- Ni3 Y2 (space group Cmce, #64): r²SCAN+rVV10 volume 17 A^3/atom
- Hg3Zn3SeTe5 (space group P3m1): DFT (PBEsol) volume 30 A^3/atom
- Co2B (space group I4/mcm), spins ferromagnetic: N12 volume 9 A^3/atom [lab value: Co2B (I4/mcm): volume 8.85 Å³/atom (diffraction)]
- aluminum selenide (Al₂Se₃) (space group C2/c, #15): PET-OMat-S (machine-learned potential) volume 22 A^3/atom [lab value: Al2Se3 (Cc): volume 24.63 Å³/atom (diffraction)]
- Ag1 Ga1 Ir1 Zn1 (space group F4̄3m, #216): PET-OMat-S (machine-learned potential) volume 15 A^3/atom
- Ge3 Hf5 (space group P6₃/mcm, #193), -1.5% biaxial strain in the (0001) plane: PET-OMat-S (machine-learned potential) volume 19 A^3/atom
- blue gold (AuIn₂), +1.5% biaxial strain in the (110) plane: HISS+SOC volume 23 A^3/atom [lab value: unstrained AuIn2 (Fm-3m): volume 22.91 Å³/atom (diffraction)]
- Co2 La6 Ni1 (space group P3̄1m, #162): SevenNet-0 (machine-learned potential) (remark: doubtful: it relaxed to a cell whose proportions differ from the given one's by over 8%) volume 31 A^3/atom
- phosphorus trioxide (P₂O₃) (space group P2₁/m, #11): r²SCAN+D3(BJ) volume 15 A^3/atom [lab value: volume 16.60 Å³/atom (diffraction)]
- Cd1 Cl6 Cs1 Ir1 (space group P312, #149): r2SCAN meta-GGA volume 32 A^3/atom
- Br1 Ir1 Te1 (space group P3m1, #156): rev-vdW-DF2 volume 25 A^3/atom
- Al1 Ga1 In4 P6 (space group Cm, #8): DFT (PBEsol) volume 24 A^3/atom
- Cu4 Mg1 Mn1 Zn2 (space group P4/mmm, #123): PET-OMat-S (machine-learned potential) volume 13 A^3/atom
- Ag1 Al4 Cu1 Ni6 (space group I4/mmm, #139): BEEF-vdW volume 13 A^3/atom
- SrCaSn2O6 (space group P4/mmm): MACE-MPA-0 (machine-learned potential) volume 14 A^3/atom
- FeBi6O12 (space group R-3): DFT (PBEsol) volume 14 A^3/atom
- Al1 B4 N5 (space group I4̄m2, #119): GFN1-xTB (tight binding) volume 7 A^3/atom
- Ca2 O6 Sc1 Ta1 (space group Fm3̄m, #225): HSE06 hybrid DFT volume 13 A^3/atom
- Ba2 Mn1 O6 U1 (space group Fm3̄m, #225): optB88-vdW+U (remark: doubtful: the cell isn't fully relaxed) volume 15 A^3/atom
- O6 Pb2 Sc1 Ta1 (space group I4/m, #87): r2SCAN meta-GGA volume 13 A^3/atom
- Co1 Pd1 Pt1 Si3 (space group P4mm, #99), at 20 GPa: DFT (PBEsol) volume 12 A^3/atom
- strontium peroxide (SrO₂) (space group Pnma, #62), -0.8% biaxial strain in the (001) plane: r2SCAN meta-GGA volume 17 A^3/atom [lab value: unstrained SrO2 (I4/mmm): volume 13.76 Å³/atom (diffraction)]
- Al1 In4 P4 Sb1 (space group Imm2, #44): DFT (PBEsol) volume 26 A^3/atom
- lead-tin yellow type I (Pb₂SnO₄) (space group I4/mmm, #139): r2SCAN meta-GGA volume 15 A^3/atom
- Ca2 K1 Pb2 Rb3 (space group Pm, #6), +1.5% biaxial strain in the (100) plane: r2SCAN meta-GGA volume 53 A^3/atom
- B1 Ga1 In2 N1 P3 (space group P1, #1), +1% biaxial strain in the (010) plane: r2SCAN meta-GGA volume 18 A^3/atom
- Mg1 Se3 Sr2 (space group P3̄m1, #164): DFT (PBEsol) volume 26 A^3/atom
- Co3Al2 (space group P4/mmm), +1% biaxial strain in the (001) plane: MEAM (force field) volume 12 A^3/atom
- Na3Ag3As2 (space group R-3m): DFT (PBEsol) volume 23 A^3/atom
- Cu1 F6 I1 (space group P3m1, #156): DFT (PBEsol) volume 18 A^3/atom
- Bi1 La1 O2 Y1 (space group P4/mmm, #123): r2SCAN meta-GGA volume 22 A^3/atom
- TiV3C3 (space group R3m), +1.5% biaxial strain in the (0001) plane: GAM volume 10 A^3/atom